Formula & Symmetry & expt. & Functional & Remark & Bulk over shear modulus & Longitudinal sound speed [km/s] & Transverse sound speed [km/s] & Mean sound speed [km/s] & Debye temperature [K] & Minimum lattice thermal conductivity [W/(m K)] \\
\hline
Ba$_{2}$Ag$_{4}$BiAs$_{3}$ & P$\bar{4}$m2 & - & r2SCAN+rVV10 & metallic, and in good metals electrons carry most of the heat & 2.82 & 3.50 & 1.72 & 1.93 & 198 & 0.46 \\
C$_{12}$H$_{8}$CuI$_{2}$N$_{2}$O$_{4}$ & P2$_{1}$/c & - & r2SCAN+rVV10 & - & 2.43 & 3.51 & 1.81 & 2.02 & 256 & 0.71 \\
K6Na2MnW6O24·12H2O & R-3m & - & r2SCAN+U & - & 3.03 & 3.75 & 1.79 & 2.02 & 263 & 0.78 \\
Sc2BiAs & P63/mmc & - & r2SCAN & metallic, and in good metals electrons carry most of the heat & 1.66 & 4.60 & 2.66 & 2.95 & 305 & 0.67 \\
CoGe (cobalt monogermanide) & P6/mmm & CoGe (P213): Debye temperature = 403 K (calorimetric, T^3 term of the low-temperature heat capacity) & r2SCAN & metallic, and in good metals electrons carry most of the heat & 1.68 & 6.28 & 3.61 & 4.01 & 502 & 1.3 \\
Sc$_{5}$In$_{6}$ & Immm & - & r2SCAN & metallic, and in good metals electrons carry most of the heat & 2.44 & 4.07 & 2.09 & 2.34 & 244 & 0.56 \\
ε-gallium monoselenide & - & GaSe (hexagonal, P63/mmc): Debye temperature = 190 K (0 K) & r2SCAN+rVV10 & - & 1.62 & 3.40 & 1.98 & 2.19 & 225 & 0.48 \\
YCuF$_{5}$ & C2/c & - & r2SCAN & - & 2.72 & 5.56 & 2.76 & 3.10 & 379 & 1.0 \\
Sr2MgIrO6 & I4/m & - & r2SCAN & - & 2.64 & 5.68 & 2.85 & 3.19 & 413 & 1.2 \\
Ba$_{2}$SrU$_{3}$N$_{8}$ & R3m & - & r2SCAN & - & 2.53 & 4.12 & 2.09 & 2.35 & 261 & 0.65 \\
hexagonal CaNi3CuB & P6/mmm, No. 191 & - & r2SCAN & metallic, and in good metals electrons carry most of the heat & 2.02 & 5.96 & 3.25 & 3.63 & 466 & 1.3 \\
Zr$_{4}$MoZn$_{3}$ & P4/mmm & - & r2SCAN & metallic, and in good metals electrons carry most of the heat & 2.60 & 4.94 & 2.49 & 2.79 & 314 & 0.79 \\
Ba$_{2}$CaIn$_{2}$O$_{6}$ & I4/mmm & - & r2SCAN & - & 2.38 & 5.28 & 2.74 & 3.07 & 362 & 0.94 \\
HfNBr (hafnium nitride bromide) & Pmmn & - & r2SCAN+rVV10 & - & 1.39 & 3.53 & 2.14 & 2.36 & 255 & 0.57 \\
ZnSnF$_{4}$ & P1 & - & r2SCAN & - & 1.61 & 3.07 & 1.79 & 1.98 & 242 & 0.62 \\
SrAl$_{2}$Se$_{4}$ & Cccm & - & r2SCAN+rVV10 & - & 1.60 & 4.06 & 2.37 & 2.63 & 262 & 0.55 \\